Computed values

Al2NiLu (Cmcm), (001) face, 13.5 Å film
functional: r2SCAN-L
E_vac − EF: 4.1 eV

Hf4Te7S (P3m1)
functional: r2SCAN+D3(BJ)
density of states within about 0.4 eV of the Fermi energy: 0.166 states/eV per atom
mixing enthalpy with respect to P-3m1 HfS2 and P-3m1 HfTe2: 9.717 meV atom⁻¹

zinc blende AlAs, Br-on-As substitution, 1 in 27
functional: HSE06
calculated largest spacing between adjacent energy levels near the Fermi level: 2.020 eV
lab value: undoped AlAs (F-43m): band gap = 2.23 eV

ZnInGa3 (P1), Ag substituting for Zn, 1 in 5
functional: r2SCAN
density of states within about 0.4 eV of the Fermi energy: 0.321 states/eV per atom

ordered In0.875Ga0.125Sb (Pmm2), neutral Ga on the Sb site (site 2 of 6), 32-atom cell, from the pure elements
functional: r2SCAN
remark: doubtful
ΔEf: 1.3 eV

W3Te4, (10-11) film, about 14 Å thick, with Se for the outermost Te
functional: LDA
E_vac − EF: 5.1 eV

Zn4Mg2S3Se3 (Cm), neutral Zn vacancy defect (site 4 of 4), 24-atom cell
functional: PBEsol
calculated largest spacing between adjacent energy levels near the Fermi level: 1.885 eV
calculated electronic gap between occupied and empty levels: 0.000 eV

Zn5Cd3S6Te2 (P3m1), P-on-S substitution (site 2 of 6), 1 in 18
functional: r2SCAN+D4
ΔE_sub: 2.3 eV

YSc2GaN4 (Pm), neutral Y-on-Ga antisite, 32-atom cell
functional: HSE06
calculated largest spacing between adjacent energy levels near the Fermi level: 2.832 eV
calculated electronic gap between occupied and empty levels: 2.832 eV

TlAgO2 (R-3m), (11-20) face, 3.4 Å film
functional: PET-OMAD-S (machine-learned potential)
surface energy γ: 0.5 J/m^2

Al4PtCo2Ru (R-3m)
functional: MACE-MPA-0 (machine-learned potential)
C44: 72.15 GPa
Poisson's ratio νH in the Hill approximation: 0.309
polycrystalline longitudinal sound velocity: 5.905 km s⁻¹
vt (polycrystal): 3.103 km s⁻¹
Debye temperature from elastic constants: 440.9 K

ordered BaSe0.5Te0.5 (Pmmn), (010) face, 16.9 Å film
functional: r2SCAN
surface energy γ: 0.3 J/m^2

AlCu2AgS4 (I-42m)
functional: r2SCAN
density of states within about 0.4 eV of the Fermi energy: 0.637 states/eV per atom

NbNi2Sn, (110) film, about 11 Å thick, with Al for the outermost Sn
functional: r2SCAN
density of states within about 0.2 eV of the Fermi energy: 0.640 states/eV per atom

MoScB2 (Amm2), neutral B vacancy defect (8-fold site), 28-atom cell, from the pure elements
functional: HSE06
remark: doubtful: it includes the strain energy of another functional's geometry
ΔEf: 2.8 eV

TlAsP2Se6 (P2_1)
functional: MACE-MPA-0 (machine-learned potential)
ΔEf: -0.2 eV per atom

Sc5YP6 (C2/m), (010) face, 16.9 Å film
functional: HSE06
density of states within about 0.2 eV of the Fermi energy: 0.124 states/eV per atom

Zr3Hf2N4 (P-3m1), neutral Zr vacancy defect (6-fold site), 36-atom cell, from the pure elements
functional: r2SCAN
ΔEf: 2.0 eV

TlMgCsTe2 (C2/m)
functional: PET-OMAD-S (machine-learned potential)
ΔEf: -0.8 eV per atom

In10N2As5PSb2 (Pm)
functional: PBEsol
density of states within about 0.4 eV of the Fermi energy: 0.106 states/eV per atom

AlIn4AgTe8 (P-42m), I-on-Te substitution (next to 1 Al and 2 In), 12.5% I
functional: LDA
calculated largest spacing between adjacent energy levels near the Fermi level: 0.207 eV
calculated electronic gap between occupied and empty levels: 0.000 eV

MgGa2Al2 (I4/mmm), neutral Mg-on-Al antisite, 45-atom cell
functional: AM05
remark: doubtful
density of states within about 0.4 eV of the Fermi energy: 0.287 states/eV per atom

LN-type SnZnO3, Co-on-Sn substitution, 1 in 8
functional: PBEsol
remark: doubtful
ΔE_sub: 3.6 eV

Ga2AuPt (P-3m1), Pd-on-Au substitution, 1 in 9
functional: PBEsol
density of states within about 0.4 eV of the Fermi energy: 0.346 states/eV per atom

TaCaNO2 (I4/mcm)
functional: SOGGA
calculated largest spacing between adjacent energy levels near the Fermi level: 1.078 eV
calculated electronic gap between occupied and empty levels: 1.078 eV
lab value: TaCaNO2 (orthorhombic perovskite, Pnma): band gap = 2.47 eV (powder, UV-vis diffuse reflectance)

Sn2ZnLu (P4/nmm), (100) face, 8.5 Å film
functional: LDA
calculated energy gap: 0.0 eV

Zn2RuZr3 (P-3m1), (10-10) face, 12.0 Å film
functional: PBEsol
surface energy γ: 1.8 J/m^2

M'-TaLuO4
functional: PBEsol
calculated energy gap: 4.0 eV

InAl7N8 (Cm), neutral Al vacancy (site 3 of 5), 32-atom cell
functional: revPBE0
remark: doubtful: the moment doesn't fit the electron count, so bands are partly filled on this k-mesh
calculated largest spacing between adjacent energy levels near the Fermi level: 1.692 eV
calculated electronic gap between occupied and empty levels: 0.000 eV
total spin magnetic moment of the cell: 1.5 μB
largest local magnetic moment (spin contribution): 0.543 μB

Ni2CoRuFe3 (Amm2)
functional: r2SCAN
ΔEf: 0.0 eV per atom

ZrTeHI (R3m), sheet, 2 layers
functional: HISS
calculated minimum direct energy gap: 1.495 eV
directionally averaged hole effective mass (harmonic mean): 0.583 m_e

PtNi3Si4 (Pm)
functional: optB86b-vdW
density of states within about 0.4 eV of the Fermi energy: 0.288 states/eV per atom